Simulation summary

- Mo₃SiC₄ (P4̄3m), fixed Sn₃SiC₄ cell: GGA-PBE density of states within about 0.2 eV of the Fermi energy 0.782 states/eV per atom
- Pd₂Ni₃ (R3̄m): MACE-MPA-0 (machine-learned potential) isotropic shear modulus μ (Hill approximation) 77.56 GPa, Hill Young's modulus EH 204.1 GPa, elastic stiffness constant C11 300.3 GPa, elastic stiffness constant C12 132.7 GPa, elastic stiffness constant C13 116.1 GPa, elastic stiffness constant C33 333.2 GPa
- GaAlNBi (Pmm2): r²SCAN ΔEf -0.10 eV/atom
- Sr₂HgMoO₆ (Fm3̄m), pressure: 7.5 GPa: PBE0@PBE calculated energy gap 4.12 eV
- Tb₅NiSb₉ (P4/n): GGA-PBE lattice parameter a 9.156 Å, unit-cell parameter c 9.575 Å
- Fe₂TaNbO₈ (Imm2): GGA-PBE (remark: not the ground state) magnetization M 0.83 μB/atom
- Ge₂As₂Te₅ (P3̄m1): rev-vdW-DF2 lattice parameter a 4.153 Å, unit-cell parameter c 16.64 Å, density 6.235 g cm⁻³, mean nearest-neighbor separation 2.916 Å, d_min(Ge–first shell) 2.954 Å, longest Ge bond length in the first coordination shell 2.984 Å; vs observed: a = 4.084, c = 17.01 Å (trigonal), density 6.3 g/cm³ (trigonal, X-ray density)
- SrCo₂ZrO₆ (P4/mmm), pressure: 6 GPa: GGA-PBEsol (remark: doubtful) density of states within about 0.2 eV of the Fermi energy 0.392 states/eV per atom
- CdHgBr₂I₂ (P4̄m2), under biaxial strain of +3% in the (001) plane, other dimensions fixed: HSE06@PBE calculated energy gap 2.11 eV
- ordered PbS₀.₅Se₀.₅ (P4/nmm), sheared by +2.25% between the [100] and [001] axes: LDA (VWN) calculated smallest valence-to-conduction band gap at the same k-point 0.211 eV; vs observed: unstrained PbS0.5Se0.5 (alloy, Fm-3m): band gap 0.33 eV (300 K)
- TiMoN (I4₁md): MS2 density of states within about 0.2 eV of the Fermi energy 0.845 states/eV per atom
- CaCuOTe (Pmmm): PBE+U calculated energy gap 0.00 eV